Simulation summary

Compound; Space group; System; Functional; Result; experiment
SrRuP(100) slab; P4/nmm, tetragonal; 6.0 Å thick film; DFT (PBEsol); surface energy per unit area 1.28 J/m2; -
AgAlS2(010) slab; Pna2_1, orthorhombic; 11.8 Å thick film; mBEEF; theoretical band gap 2.78 eV; AgAlS2 (I-42d): band gap 3.19 eV (the energy of the direct band-edge exciton, at 300 K, by thermoreflectance spectroscopy, on a single crystal)